With DFT (PBEsol), we obtain for a neutral Al vacancy defect (VAl) (site 1 of 3) in triclinic InAl₃P₂As₂ (No. 1) (32-atom cell) a theoretical widest gap near the Fermi level of 0.613 eV and a theoretical gap between filled and empty levels of 0.000 eV.
With N12-SX, we obtain for a neutral Zn vacancy defect (VZn) in tetragonal CdZnO₂ (No. 122) (32-atom cell) a theoretical widest gap near the Fermi level of 0.711 eV, a theoretical gap between filled and empty levels of 0.491 eV, a net spin moment of the cell of 2 μB and a largest spin moment on one atom of 0.406 μB.
With DD-RSH-CAM, we obtain for monoclinic KNaNb₂O₆ (No. 6) a theoretical widest gap near the Fermi level of 4.417 eV and a theoretical gap between filled and empty levels of 4.417 eV.
With HSE06 hybrid DFT, we obtain for Te-site Sb (SbTe) (next to 2 Cd and 2 Zn) in orthorhombic CdZn₃Se₂Te₂ (No. 38) (1 in 8) a theoretical widest gap near the Fermi level of 0.475 eV, a theoretical gap between filled and empty levels of 0.475 eV, a net spin moment of the cell of 1 μB and a largest spin moment on one atom of 0.260 μB.
With HISS, we obtain for a neutral Cr-on-Li antisite defect (CrLi) in a sheet of LiCrBr₄ (36-atom cell) (remark: doubtful) a theoretical widest gap near the Fermi level of 1.183 eV.
Measurements on LiSrBO3 (P21/c) find an optical gap of 5.81 eV (powder, sol-gel phosphor host, Gd-doped samples studied, diffuse reflectance). With HSE06 hybrid DFT, we obtain for Sr-site La (LaSr) in monoclinic LiSrBO₃ (No. 14) (1 in 4) a theoretical widest gap near the Fermi level of 4.253 eV, a theoretical gap between filled and empty levels of 1.491 eV, a net spin moment of the cell of 1 μB and a largest spin moment on one atom of 0.175 μB.
When Cd3PCl3 (phase not stated) is measured, the optical gap is 2.7 eV (UV-visible absorption). Calculations on Cd3PCl3 (Pm) with HSE06 hybrid DFT yield a theoretical widest gap near the Fermi level of 2.152 eV and a theoretical gap between filled and empty levels of 2.152 eV.
With DFT-LDA, we obtain for orthorhombic K₄Re₂OCl₁₀ (No. 69) (remark: not the ground state) a theoretical widest gap near the Fermi level of 0.518 eV and a theoretical gap between filled and empty levels of 0.000 eV.
In the lab, AgAlSe2 (I-42d) shows a band gap of 2.55 eV. With DD-r²SCANH, we obtain for tetragonal AgAlSe₂ (No. 84) a theoretical widest gap near the Fermi level of 4.189 eV and a theoretical gap between filled and empty levels of 4.189 eV.
Calculations on a neutral Ba interstitial (Baᵢ) in rhombohedral Ba₄PtO₆ (No. 167) (44-atom cell) with HSE06 hybrid DFT yield a theoretical widest gap near the Fermi level of 2.336 eV, a theoretical gap between filled and empty levels of 2.336 eV, a net spin moment of the cell of 2 μB and a largest spin moment on one atom of 0.490 μB.
With HSE06 hybrid DFT, we obtain for a neutral Sb interstitial in GaAl2PSb2 (Cm) (30-atom cell) (remark: doubtful) a theoretical widest gap near the Fermi level of 0.486 eV and a theoretical gap between filled and empty levels of 0.000 eV.
Calculations on Ga-site Cd (CdGa) in orthorhombic NiGaAlO₄ (No. 74) (1 in 4) with DSH (remark: not the ground state) yield a theoretical widest gap near the Fermi level of 3.170 eV, a theoretical gap between filled and empty levels of 0.000 eV, a net spin moment of the cell of 7 μB and a largest spin moment on one atom of 1.773 μB.
With GW (G0W0@r²SCAN), we obtain for a neutral F vacancy defect (VF) (site 3 of 3) in orthorhombic Mg₂AgF₅ (No. 63) (48-atom cell) (remark: doubtful) a theoretical widest gap near the Fermi level of 2.219 eV.
With DFT-LDA, we obtain for a neutral Si-on-Bi antisite defect (SiBi) in a sheet of SiBiTe₃ (30-atom cell) a theoretical widest gap near the Fermi level of 0.602 eV and a theoretical gap between filled and empty levels of 0.000 eV.
Experiment gives undoped HfS3 (ZrSe3 type, P21/m) an optical gap of 2.8 eV (optical absorption). Calculations on Ir substituting for Hf in HfS3 (P21/m) (25% Ir) with GW (G0W0@HSE06) (remark: doubtful) yield a theoretical widest gap near the Fermi level of 1.260 eV.
Calculations on monoclinic SrCrF₅ (No. 15) with HSE06 hybrid DFT yield a theoretical widest gap near the Fermi level of 4.561 eV, a theoretical gap between filled and empty levels of 4.561 eV and a largest spin moment on one atom of 2.551 μB.
With HSE06 hybrid DFT, we obtain for Mo-site Ti (TiMo) in hexagonal CsMo₃S₃ (No. 176) (1 in 12) (remark: doubtful: the moment doesn't fit the electron count, so bands are partly filled on this k-mesh) a theoretical widest gap near the Fermi level of 0.234 eV, a theoretical gap between filled and empty levels of 0.000 eV, a net spin moment of the cell of 1 μB and a largest spin moment on one atom of 0.301 μB.
In experiments on undoped CdSiP2 (I-42d), the band gap is 2.2 eV. Calculations on Cd-site Ga (GaCd) in CdSiP₂ chalcopyrite (10% Ga) with DFT-LDA yield a theoretical widest gap near the Fermi level of 1.150 eV and a theoretical gap between filled and empty levels of 0.000 eV.
With DFT (PBEsol), we obtain for B-site Al (AlB) (site 1 of 2) in β-ZnB₄O₇ (1 in 16) a theoretical widest gap near the Fermi level of 5.219 eV and a theoretical gap between filled and empty levels of 5.219 eV.
With TASK, we obtain for tetragonal NaBe₄As₃ (No. 123) a theoretical widest gap near the Fermi level of 1.180 eV and a theoretical gap between filled and empty levels of 1.180 eV.
Experimentally, Sr2SnO4 (Cmce) has an optical gap of 4.6 eV (roughly, at an unstated temperature, by optical absorption). With r²SCAN+rVV10, we obtain for orthorhombic Sr₂SnO₄ (No. 64) a theoretical widest gap near the Fermi level of 3.718 eV and a theoretical gap between filled and empty levels of 3.718 eV.
With PBE0, we obtain for tetragonal InGa₅Al₂N₈ (No. 115) a theoretical widest gap near the Fermi level of 3.801 eV and a theoretical gap between filled and empty levels of 3.801 eV.
With HSE06 hybrid DFT, we obtain for a neutral Te-on-In antisite defect (TeIn) (6-fold site) in monoclinic In₂Ga₂S₃Te (No. 6) (32-atom cell) a theoretical widest gap near the Fermi level of 0.674 eV and a theoretical gap between filled and empty levels of 0.000 eV.
Calculations on PdSiS3 (C2/m) with r²SCAN+rVV10 yield a theoretical widest gap near the Fermi level of 1.334 eV and a theoretical gap between filled and empty levels of 1.334 eV.